Calculated properties

Formula	Symmetry	System	Theory	Cell volume per atom [Å^3/atom]	observed
Cd2V2O7	C2/m	-	DFT (r2SCAN)	14.2	Cd2V2O7 (P-1): volume = 12.79 Å³/atom (296 K, diffraction)
AgPtTi<sub>4</sub>	No. 65	-	DFT (r2SCAN)	16.4	-
WGe<sub>2</sub>	No. 139	-	r²SCAN+SOC	15.1	-
Sc<sub>3</sub>As<sub>2</sub>S	No. 71	-	DFT (r2SCAN)	19.6	-
SnTi<sub>3</sub>	No. 221	+0.8% biaxial strain in the (001) plane	DFT (r2SCAN)	18.0	-
Pt6AlGe	I-42m	-	hybrid DFT (HSE06)	14.9	-
RuTaN	No. 129	-	hybrid DFT (HSE06)	11.8	-
Y<sub>2</sub>SbSe	No. 12	-	DFT (r2SCAN)	26.9	-